First-principles data

PET-OMat-S (machine-learned potential) gives rhombohedral AgCsBr$_2$ in R$\bar{3}$m, No. 166 an atomic volume of 34.9 Å³/atom. In the lab, AgCsBr2 (Cmcm) shows a volume of 33.86 Å³/atom (diffraction).
revPBE0 predicts that Sc2In2Ga3N7 in R3m (on the lattice of Sc2In2Al3N7) has a calculated E$_g$^dir of 2.978 eV.
optPBE-vdW predicts that monoclinic Ga$_2$AlCu$_6$Mg$_3$ in C2/m, No. 12 has a density of states within about 0.4 eV of the Fermi energy of 0.271 states/eV per atom and a mixing energy relative to MgCu$_2$Ga and MgCu$_2$Al in the P4/mmm structure of 3.716 meV per atom.
MACE-MPA-0 (machine-learned potential) predicts that tetragonal Pd$_2$RbCs$_3$H$_8$ in P$\bar{4}$, No. 81 has an atomic volume of 23.9 Å³/atom.
r2SCAN gives rhombohedral KFrF$_2$ in R$\bar{3}$m, No. 166 (-2.4% biaxial strain in the (0001) plane) an atomic volume of 23.2 Å³/atom.
r2SCAN predicts that tetragonal magnesium indium selenide (MgIn$_2$Se$_4$) in I$\bar{4}$, No. 82 has an a-axis lattice constant of 5.888 Å, a lattice parameter c of 11.66 Å, a crystal density of 4.683 g/cm³, an average nearest-neighbour interatomic distance of 2.593 Å and a mean Se–neighbor distance (3 nearest neighbors) of 2.599 Å.
PET-MAD-S 1.6 (machine-learned potential) predicts that pyrite-type cadmium peroxide has a Tr(κ$_L$)/3 at 300 K of 9.330 W m-1 K-1 and a κ$_l$,avg (300 K, no isotope scattering) of 9.524 W m-1 K-1.
r2SCAN predicts that tetragonal Cu$_2$Rh in I4/mmm, No. 139 has an a-axis lattice constant of 2.641 Å, a lattice parameter c of 10.61 Å, a crystal density of 10.32 g/cm³ and an average nearest-neighbour interatomic distance of 2.537 Å.
PBEsol gives trigonal OsTa$_2$ in P$\bar{3}$m1, No. 164 a second-order elastic constant C$_{33}$ of 429.7 GPa, a second-order elastic constant C$_{44}$ of 140.5 GPa, a Poisson's ratio (Hill) of 0.301, a polycrystalline longitudinal elastic wave velocity v$_l$ of 4.883 km s⁻¹, a transverse wave speed c$_T$ in a polycrystalline solid of 2.608 km s⁻¹ and a Debye temperature from elastic constants of 342.9 K.
PBEsol predicts that tetragonal AgLiZr in P4/nmm, No. 129 has an out-of-plane (c-axis) ρλ product of 18.40 10⁻¹⁶ Ω m².
r2SCAN predicts that Zr5Ru3 in P4/mmm (-2.25% uniaxial strain along [110], other dimensions held) has an average nearest-neighbour interatomic distance of 2.785 Å, a distance from zirconium to the closest atom in its first coordination shell of 2.783 Å and a longest Zr–X distance (X = first-shell neighbor) of 3.684 Å.
PBEsol gives α-titanium (+1% biaxial strain in the (10-10) plane) an atomic volume of 16.9 Å³/atom. Experimentally, unstrained Ti (P63/mmc) has a volume of 17.66 Å³/atom (diffraction).
MACE-MPA-0 (machine-learned potential) gives cubic Ga$_2$Si$_2$O$_7$ in Fd$\bar{3}$m, No. 227 (remark: without LO-TO splitting) a maximum zone-center phonon frequency (no LO-TO splitting) of 900 1/cm.
HSE06 gives hexagonal AgRbS in P6$_3$/mmc, No. 194 a formation energy per atom of -0.72 eV/atom.
SCAN+rVV10 gives KNaCdSe2 in I-4m2 a formation energy per atom of -1.05 eV/atom.
PBEsol predicts that BaBiBS4 in C2/m has an atomic volume of 23.6 Å³/atom. Experiment gives BaBiBS4 (C2/m) a volume of 24.76 Å³/atom (293 K, diffraction).
PBEsol gives rhombohedral Al$_4$InP$_4$As in R3m, No. 160 a lowest zone-center optical phonon frequency (negative if imaginary) of 48.05 1/cm, a one-third of the trace of the high-frequency dielectric tensor of 8.979, a n$_{avg}$ (long-wavelength limit, mean over directions) of 2.997 and a birefringence (n$_e$ − n$_o$) of 0.017.
r2SCAN gives tetragonal HgBaAsH in P4/nmm, No. 129 a calculated energy gap of 0.00 eV.
HSE12s predicts that tetragonal zirconium monosulfide (ZrS) in P4/nmm, No. 129 (+1.6% biaxial strain in the (110) plane) has a density of states within about 0.2 eV of the Fermi energy of 0.573 states/eV per atom.
PBEsol gives monoclinic Ga$_3$AlNAs$_3$ in Pm, No. 6 a lowest zone-center optical phonon frequency (negative if imaginary) of 66.44 1/cm.
PET-OMat-S+D3(BJ) (machine-learned potential) predicts that CsKMg2P2 in P4mm has an atomic volume of 26.4 Å³/atom.
r2SCAN gives tetragonal Ni$_2$PdMn in P4/mmm, No. 123 an a-axis lattice constant of 3.690 Å, a lattice parameter c of 3.663 Å, a crystal density of 9.277 g/cm³ and an average nearest-neighbour interatomic distance of 2.600 Å.
rMS-RPBEl gives CaMgIn in P4/nmm (at 2 GPa) an atomic volume of 27.5 Å³/atom.
r2SCAN gives Zr2NbAuN in P4/mmm an atomic volume of 16.8 Å³/atom.
SevenNet-l3i5 (machine-learned potential) gives monoclinic NbTaSn$_2$O$_7$ in Cm, No. 8 a G$_{VRH}$ of 35.52 GPa, an E$_{Hill}$ of 92.05 GPa, a Γ-point frequency of the computational cell's topmost phonon branch of 763.1 1/cm, a mixing energy relative to Sn$_2$Nb$_2$O$_7$ and Sn$_2$Ta$_2$O$_7$ in the C2/m structure of 0.541 meV per atom, a Poisson's ratio (Hill) of 0.296 and a polycrystalline longitudinal elastic wave velocity v$_l$ of 4.294 km s⁻¹.
MACE-MPA-0 (machine-learned potential) predicts that rhombohedral GaYSc$_6$O$_{12}$ in R$\bar{3}$, No. 148 has an atomic volume of 12.4 Å³/atom.
MACE-MPA-0 (machine-learned potential) predicts that orthorhombic TiGe in Cmcm, No. 63 (remark: without LO-TO splitting) has a maximum zone-center phonon frequency (no LO-TO splitting) of 273 1/cm.
HSE06 gives rhombohedral SrBaICl$_3$ in R3m, No. 160 an atomic volume of 35.8 Å³/atom.
PBEsol gives orthorhombic Rb$_2$GeAs$_2$ in Ibam, No. 72 an atomic volume of 32.9 Å³/atom.
r2SCAN predicts that La2Pd3NiAl2 in P3m1 has an a-axis lattice constant of 4.354 Å, a lattice parameter c of 9.892 Å, a crystal density of 7.255 g/cm³ and an average nearest-neighbour interatomic distance of 2.667 Å.
r2SCAN predicts that NiGaF6 in R-3 has a maximum local spin moment of 2.248 Bohr magnetons.
optB88-vdW predicts that tetragonal lithium tetrafluoroaurate (LiAuF$_4$) in I4/mcm, No. 140 has a calculated energy gap of 2.03 eV.